Computed values

GeF4 (I-43m) was studied in vdW-DF-cx, where its cell volume per atom equals 16.9 Å³/atom. When GeF4 (I-43m) is measured, the volume is 16.50 Å³/atom (diffraction).